DFT results

formula & space group & case & measured & method & calculated band gap Eg [eV] \\
\hline
SrClI & #129 & - & - & AM05 & 4.19 \\
Hg2Mg2S3Se & #25 & constrained to the Cd2Mg2S3Se lattice & - & GW (G0W0@r2SCAN) & 1.96 \\
bismuth vanadate & #141 & constrained to the YVO4 lattice & - & DD-r2SCANH & 3.71 \\
Zr3Te2 & #139 & - & - & r2SCAN+D3(BJ) & 0.00 \\
BaY & #164 & - & - & HSE03+SOC & 0.00 \\
Zr2Pt2GaSb & #122 & - & - & HISS & 1.45 \\
FeCu2Pt & #123 & - & - & LDA & 0.00 \\
ordered Sn0.25Si0.75 & #160 & biaxial ε∥ = -1.6%, (0001) plane & - & B1WC & 0.63 \\
BaCd2S3 & Immm & on the lattice of BaSr2S3 & - & HSE06 & 1.23 \\
InGaSTe2 & #9 & biaxial ε∥ = -1.5%, (001) plane & - & TPSSh & 1.96 \\
CsK2AgO2 & #139 & - & - & HSE12s & 2.87 \\
Ti3Si4C7 & #160 & biaxial ε∥ = +2%, (10-10) plane & - & r2SCAN & 0.82 \\
ScAgIn & #6 & - & - & HSE06 & 0.00 \\
zirconium diselenide & #166 & biaxial ε∥ = -0.75%, (0001) plane & unstrained ZrSe2 (P-3m1): band gap 1.18 eV & HSE06+D3 & 0.84 \\
InAl3PSb3 & Pmm2 & - & - & HSE06 & 1.13 \\
zinc-blende CdS & F-43m & +1% uniaxial strain along [001], other dimensions held & unstrained CdS (zincblende, F-43m): band gap 2.4 eV (300 K, direct) & PBEsol & 0.98 \\
KAg2SbSe4 & #121 & +1% biaxial strain parallel to (100), zero out-of-plane strain & - & HSE06 & 1.11 \\
strontium aluminum niobate & #225 & biaxial ε∥ = +2%, (111) plane & - & HLE16 & 2.96 \\
Sn2AsI & #166 & - & - & HSE06 & 0.00 \\
YNbO4 & P21/c & - & YNbO4 (monoclinic fergusonite, C2/c): band gap 4.56 eV (powder, 300 K, diffuse reflectance) & HSE06 & 3.57 \\
Li2CdCl2Br2 & #65 & constrained to the Li2MgCl2Br2 lattice & - & PBEsol+D3(BJ) & 3.03 \\
Pd3FeAg2 & #123 & - & - & r2SCAN & 0.00 \\
AgCuHgGeSe4 & #82 & biaxial ε∥ = +1%, (100) plane & - & HISS & 0.90 \\
Ge2Sn & P4/nmm & on the lattice of Ni2Sn & - & HSE06 & 0.00 \\
BaAu2SiSe4 & #23 & - & - & DD-r2SCANH & 2.03 \\
VNiGa & #107 & - & - & PBEsol & 0.00 \\
Al4NP2As & #115 & - & - & r2SCAN & 1.33 \\
ZnSnSe & P3m1 & - & - & AM05 & 0.00 \\
AlPbO3 & #162 & uniaxial [11-20] strain of +1% & - & HSE12 & 1.78 \\
scandium oxide & #194 & constrained to the In2O3 lattice & unstrained Sc2O3 (Ia-3): band gap 5.7 eV & r2SCAN & 3.40 \\
HfV2Al4 & #139 & constrained to the HfV2Ga4 lattice & - & PBEsol & 0.00 \\
Cd2AsI & #122 & under 3 GPa & - & optB88-vdW & 0.69 \\